Simulation summary

Calculations on orthorhombic NaScSe2O6 (space group Pnma, No. 62) with B3LYP yield a unit cell dimension a of 13.122 Å, a b of 5.538 Å and a cell parameter along the c axis of 8.284 Å. Measurements on NaScSe2O6 (Pnma) find a = 12.807, b = 5.465, c = 8.141 Å (298 K, diffraction, on the paper's own axes).
With r²SCAN0, we obtain for rock-salt UN a unit cell dimension a of 4.966 Å. Experimentally, it has a = 4.889 Å (face-centred cubic).
With HSE06+D3, we obtain for Bi7O5F11 (space group C2) a unit cell dimension a of 13.448 Å, a b of 5.482 Å, a cell parameter along the c axis of 9.111 Å and a lattice angle β of 95.78 °. In the lab, it shows a = 13.524, b = 5.529, c = 9.189 Å (293 K, powder X-ray diffraction, on the paper's own axes).
Calculations on rhombohedral Sn2LiAs2 (space group R-3m, No. 166) with r²SCAN+D4 yield a unit cell dimension a of 3.987 Å and a cell parameter along the c axis of 25.408 Å.
With vdW-DF-cx, we obtain for orthorhombic Ga2Ru (space group Fddd, No. 70) a unit cell dimension a of 4.730 Å, a b of 8.169 Å and a cell parameter along the c axis of 8.691 Å. In the lab, it shows a = 8.19, c = 8.712 Å (orthorhombic TiSi2 type, ceramic, powder XRD, on the paper's own axes).
Calculations on chalcopyrite CuAlS2 (space group I-42d) with AM05 yield a unit cell dimension a of 5.266 Å and a cell parameter along the c axis of 10.474 Å. Measurements on it find a = 5.323 Å.
Calculations on RbCuZrS3 (space group Cmcm) with vdW-DF3-opt2 yield a unit cell dimension a of 3.744 Å, a b of 14.487 Å and a cell parameter along the c axis of 9.766 Å. As measured, it has a = 3.76 Å (single crystal, 293 K, single-crystal X-ray diffraction, on the paper's own axes).
Calculations on monoclinic ZrSe3 (space group P21/m, No. 11) with revTPSS yield a unit cell dimension a of 5.437 Å, a b of 3.746 Å, a cell parameter along the c axis of 9.748 Å and a lattice angle β of 97.33 °. Experimentally, ZrSe3 (P21/m) has a = 5.411, b = 3.749, c = 9.44 Å (on the paper's own axes).